We ran r2SCAN on RbTaF<sub>6</sub> (space group R-3) and found that its density is 4.87 g/cm3 and its crystal binding energy relative to isolated atoms is 5.27 eV per atom.

We ran PBE on Co<sub>2</sub>Se<sub>3</sub>S<sub>15</sub> (space group R3) and found that its net magnetization is 0.00 μB per atom.

We ran r2SCAN+rVV10 on YScSe3 (space group P63/mmc) and found that its enthalpy of formation is -1.93 eV per atom.

We ran a study of an altermagnet's splitting in HSE06 (with r2SCAN+rVV10's k-mesh correction) on FeNbO<sub>4</sub> (space group I4<sub>1</sub>md) (remark: from a coarse k-mesh) and found that its mean altermagnetic spin-splitting energy calculated with the HSE06 hybrid functional is 0.126 eV.

We ran r2SCAN+rVV10 on NaZnAs (space group F-43m) and found that its density is 4.50 g/cm3 and its crystal binding energy relative to isolated atoms is 2.34 eV per atom.

When Mn<sub>2</sub>FeF<sub>6</sub> (space group P4<sub>2</sub>/mnm) is calculated with PBE+U, the average volume per atom is 13.6 Å³ per atom.

When Ag<sub>3</sub>Sb (space group Pmmn) is calculated with PBEsol, the density is 9.91 g/cm3 and the Fermi-level density of states is 0.23 per eV per atom. Experiment gives Ag3Sb (dyscrasite, Pmm2) a density of 9.72 g/cm³ (calculated from X-ray cell).

When Ca<sub>2</sub>CuO<sub>2</sub>Br<sub>2</sub> (space group I4/mmm) is calculated with r2SCAN+rVV10, the average volume per atom is 18.2 Å³ per atom. Experiment gives it a volume of 18.52 Å³/atom (diffraction).

We ran r2SCAN on CsLuO2 (space group R-3m) and found that its density is 7.93 g/cm3 and its ΔE vs. competing phases is -7 meV/atom. Experimentally, CsLuO2 (phase not stated) has a density of 7.8 g/cm³.

We ran r2SCAN+rVV10 on Bi<sub>2</sub>ZnTe<sub>4</sub> (space group R3m) and found that its energy of exfoliation is 23.2 meV/Å^2.

When Mg<sub>3</sub>Al<sub>2</sub>P<sub>4</sub> (space group I222) is calculated with HSE06, the average volume per atom is 21.9 Å³ per atom.

We ran PBE on Sc<sub>2</sub>Te (space group P4/nmm) and found that its enthalpy of formation is -0.78 eV per atom.

We ran HSE06 on Na<sub>2</sub>CuTe<sub>2</sub> (space group Cmce) and found that its theoretical direct band gap is 1.46 eV.

We ran r2SCAN on Na2PdH6 (space group P-3m1) and found that its average volume per atom is 11.6 Å³ per atom.

We ran r2SCAN on La<sub>2</sub>Ni<sub>2</sub>O<sub>5</sub> (space group C2/c) and found that its enthalpy of formation is -2.55 eV per atom.

We ran derived from r2SCAN and from the RPA on formation and cohesion (on PBE's orbitals) on RhH2 (space group Fm-3m) and found that its random-phase approximation (RPA) correction to the energy of formation is 0.14 eV per atom.

We ran r2SCANh on Co2F7 (space group P1) and found that its theoretical direct band gap is 2.40 eV and its density is 3.72 g/cm3.

When Cr<sub>5</sub>F<sub>13</sub> (space group C2/m) is calculated with r2SCAN+U, the enthalpy of formation is -2.91 eV per atom.

When Ni<sub>3</sub>Mn<sub>2</sub>TeO<sub>8</sub> (space group R-3m) (transition: Curie) is calculated with r2SCAN+U fit to orders, Monte Carlo, the Curie temperature from energy mapping is 82 K.

We ran r2SCAN0 on elpasolite Cs<sub>2</sub>KAlF<sub>6</sub> (space group Fm-3m) and found that its net magnetization is 0.00 μB per atom.

We ran r2SCAN on MgNi<sub>8</sub> (space group I4/mmm) and found that its largest atom-resolved magnetic moment is 0.68 μ_B, its μ_0M_s is 0.55 T, its modulus of the electron spin polarization P(E<sub>F</sub>) is 69 % and its lowest energy among non-FM spin configurations, referenced to FM is 48 meV per magnetic atom.

When Li<sub>2</sub>CaGe (space group F-43m) is calculated with r2SCAN, the density is 2.61 g/cm3, the ΔE vs. competing phases is 88 meV/atom and the crystal binding energy relative to isolated atoms is 2.71 eV per atom.

We ran HSE06 on IrTeI (space group Pnma) and found that its theoretical direct band gap is 1.54 eV.

When CsAuCl3 (space group P-1) is calculated with r2SCAN+rVV10, the average volume per atom is 29.1 Å³ per atom. Experiment gives CsAuCl3 (Fm-3m) a volume of 28.61 Å³/atom (diffraction).

We ran the RPA on formation and cohesion (on PBEsol's orbitals) on PtIn (space group P6<sub>3</sub>/mmc) (remark: from fcc In) and found that its formation energy E<sub>f</sub> at the RPA level is -0.55 eV per atom.

We ran G₀W₀@r2SCAN, before the exciton on NaBa2TcH6 (space group Fm-3m) and found that its theoretical G₀W₀ quasiparticle gap (excitonic effects neglected) is 2.18 eV.

We ran PBEsol, Reuss's bound at 300 K on Zr<sub>4</sub>Rh<sub>4</sub>Si<sub>7</sub> (space group I4/mmm) and found that its PBEsol Reuss bulk modulus K<sub>R</sub> at room temperature is 187.3 GPa.

When Ca<sub>2</sub>Zn<sub>2</sub>HfN<sub>4</sub> (space group R-3m) is calculated with PBEsol, the direction-averaged CLTE (PBEsol, full QHA, T = 300 K) is 13.4 10⁻⁶/K and the PBEsol percentage of the other modes' thermal expansion cancelled at room temperature by phonons that stiffen on expansion is 0.0 %.

When PbGe(AsO4)2 (space group C2/m) is calculated with r2SCAN, the average volume per atom is 13.3 Å³ per atom.

When Mn<sub>2</sub>VO<sub>6</sub> (space group P-42<sub>1</sub>m) is calculated with r2SCAN+U, the net magnetization is 0.00 μB per atom.

When Cs<sub>2</sub>RbMnCl<sub>6</sub> (space group C2/m) is calculated with r2SCAN+rVV10 (remark: the magnetic order is undecided), the net magnetization is 0.40 μB per atom.

When MAX-phase Mo<sub>2</sub>GaC is calculated with r2SCAN, the net magnetization is 0.00 μB per atom.